According to HSE06, a two-dimensional crystal of GeBiSbTe4 has a calculated band gap of 0.57 eV.
According to optB88-vdW, WMo3Se2Te6 (P3m1) (+1.5% uniaxial strain along [0001]) has a calculated band gap of 0.30 eV.
According to LDA, Y2ScInN4 (Cm, No. 8) (uniaxially strained by -2.25% along [100], zero transverse strain) has a calculated band gap of 0.85 eV.
At the r2SCAN level, TiMn2 (P63/mmc) (+2.4% biaxial strain in the (0001) plane) (remark: doubtful) shows a calculated band gap of 0.00 eV.
According to PBE, RhCo4Ni2 (R3m) (+1.5% biaxial strain in the (0001) plane) has a calculated band gap of 0.00 eV.
At the HSE06@PBE level, a two-dimensional crystal of InTe (keeping the InSe lattice) shows a calculated band gap of 2.18 eV.
According to HSE06@PBE, a two-dimensional crystal of GaSe has a calculated band gap of 2.59 eV.
According to HSE06@PBE, LiOH (P4/nmm, No. 129) (biaxially strained by +1% in the (001) plane) has a calculated band gap of 6.10 eV.
According to HSE06, a two-dimensional crystal of GaSbSeTe2 has a calculated band gap of 1.27 eV.
At the PBE0@PBE level, InAlPAs (P3m1, No. 156) (+1% (0001) biaxial strain, out-of-plane dimension fixed) shows a calculated band gap of 2.50 eV.
At the HSE06@PBE level, MgZnO2 (P-6m2) (-1.5% biaxial strain in the (10-10) plane, other dimensions held) shows a calculated band gap of 3.09 eV. Experimentally, MgZnO2 (alloy, P63mc) has a band gap of 4.5 eV (film).
According to HSE06, Sb2Sr2CaZn2O8 (I4/mmm, No. 139) has a calculated band gap of 0.00 eV.
At the LDA level, InB7N8 (Amm2, No. 38) (P = 4 GPa) shows a calculated band gap of 0.00 eV.
At the PBEsol level, GeSiO4 (F-43m, No. 216) shows a calculated band gap of 3.97 eV.
At the LDA level, Sr2BiNbO6 (Pmm2, No. 25) shows a calculated band gap of 1.32 eV.
According to r2SCAN, NaBaSnBiO6 (F-43m) has a calculated band gap of 0.00 eV.
According to LDA, ScYO3 (R-3, No. 148) has a calculated band gap of 4.40 eV. In experiments on ScYO3 (phase not stated), the band gap is 5.8 eV (film, co-sputtered on Ge).
According to HSE06@PBE, LaBiAl2O6 (P42/mcm, No. 132) (biaxially strained by -2% in the (001) plane) has a calculated band gap of 4.07 eV.
At the r2SCAN level, CaPbHfTiO6 (Pm, No. 6) (remark: doubtful: the cell's symmetry or starting geometry may have kept it from a lower structure) shows a calculated band gap of 3.17 eV.
According to WC, Nb4N (Pm-3m) has a calculated band gap of 0.00 eV.
At the PBE level, Pb2AsTaO6 (Pmm2, No. 25) shows a calculated band gap of 0.00 eV.
At the HSE06+SOC level, AlAs (F-43m, No. 216) (keeping the AlP lattice) shows a calculated band gap of 1.82 eV. Measurements on unstrained AlAs (F-43m) find a band gap of 2.2 eV (0 K).
According to r2SCAN, GeHfO4 (P63mc) (P3m1 order with 100% unlike pairs) has a calculated band gap of 5.19 eV.
At the r2SCAN level, Ag3Al5 (P4/mmm, No. 123) (+3% (001) biaxial strain, out-of-plane dimension fixed) shows a calculated band gap of 0.00 eV.